DFT results

crystal, space group, system, functional, remark, result, expt.
zinc-blende CuCl, F-43m, on the r2SCAN structure, r²SCAN0, -, calculated band gap 3.4 eV, band gap 3.4 eV (zincblende)
Rb₃Nb₂AsSe₁₁, "Cc, No. 9", -, AM05, -, a 15.110 angstrom; lattice constant b 13.801 angstrom; lattice constant c 10.055 angstrom; lattice parameter β 97.18 °, -
FeSO4, Pnma, -, r²SCAN0, -, a 8.690 angstrom; lattice constant b 6.769 angstrom; lattice constant c 4.782 angstrom, "a = 8.704, b = 6.801, c = 4.787 Å (293 K, diffraction, on the paper's own axes)"
cristobalite-type BPO₄, "I4̄, No. 82", -, LDA, "of the electrons alone, at long wavelengths", RI 1.63; linear birefringence 0.00685, "refractive index 1.597 (high-cristobalite type, at 589 nm, mean index), size of the birefringence 0.0056 (at 589 nm)"
zinc-blende BP, "F4̄3m, No. 216", -, HSEsol, -, calculated band gap 1.9 eV, band gap 2.0 eV (zinc blende)
AgCd₂GaS₄, "Pmn2₁, No. 31", -, r²SCAN0, -, calculated band gap 3.2 eV, "band gap 2.28 eV (single crystal, 297 K, optical absorption edge)"
ilmenite-type CoTiO₃, -, -, rev-vdW-DF2, -, calculated band gap 0.0 eV, band gap 2.25 eV
Cr₂(SO₄)₃, "R3̄, No. 148", -, r²SCAN+U, -, E_f -1.8 eV per atom, formation enthalpy -3025 kJ/mol (298 K)
Tl₄Nb₂S₁₁, "P1̄, No. 2", -, vdW-DF2, -, "a 8.278 angstrom; lattice constant b 9.218 angstrom; lattice constant c 13.881 angstrom; unit cell angle ∠(b, c) 71.25 °; lattice parameter β 89.12 °; γ 86.01 °", -
chalcopyrite AgFeSe₂, "I4̄2d, No. 122", -, OFR2, -, Fe spin magnetic moment m_s 3.17 Bohr magnetons, -
NaAlGe, "P4/nmm, No. 129", -, AM05, -, E_f -0.2 eV per atom, -
scheelite-type SrWO₄, -, -, revPBE+D3, -, calculated direct band gap 4.47 eV, -
KEuSiS₄, "P2₁, No. 4", -, PBE, -, E_f -1.3 eV per atom, -
double perovskite Ca₃WO₆, -, -, "PET-OMATPES (a learned potential that was trained on r²SCAN), at its own relaxed structure and not DFT's", -, average volume per atom 13 A^3/atom, volume 12.91 Å³/atom (diffraction)
Mn₃Sn, "P6₃/mmc, No. 194", -, r²SCAN+rVV10, -, average volume per atom 16 A^3/atom, volume 15.77 Å³/atom (diffraction)
Fe4O5, Cmcm, -, PBE0, -, E_f -1.6 eV per atom, -
beta-CdTeO₃, -, -, HSE06+D3, -, a 7.358 angstrom; lattice constant b 14.388 angstrom; lattice constant c 10.954 angstrom, "a = 7.458, b = 14.522, c = 11.046 Å (293 K, diffraction, on the paper's own axes)"
orthorhombic PbHfO₃, "Pbam, No. 55", -, r²SCAN+D3, -, clamped-ion dielectric permittivity ε(∞) 5.57, -
K3Mo10O30, C2/m, -, LDA, -, longitudinal acoustic velocity (v_L) 4.98 km s⁻¹; shear sound velocity 2.96 km s⁻¹; Debye temperature θ_D 376 K, "K0.30MoO3 (alloy, C2/m): Debye temperature 320 K (calorimetric, low-temperature specific heat)"
Ba₃Gd₂P₄S₁₆, "Pbcn, No. 60", -, HSE06, -, E_f -1.3 eV per atom, -
YbAl2, Fd-3m, -, LAK, -, a 7.862 angstrom, a = 7.884 Å (powder XRD)
C15 ScIr₂, "Fd3̄m, No. 227", -, PBE+D3, -, E_f -0.7 eV per atom, formation enthalpy -199 kJ/mol (by direct synthesis calorimetry)
melilite-type Sr₂MgSi₂O₇, -, -, optB86b-vdW, -, average volume per atom 14 A^3/atom, "volume 13.81 Å³/atom (293 K, diffraction)"
CdI2-type SnSe₂, -, -, AM05, it relaxed far from the starting structure, E_f -0.4 eV per atom, formation enthalpy -125 kJ/mol (298 K)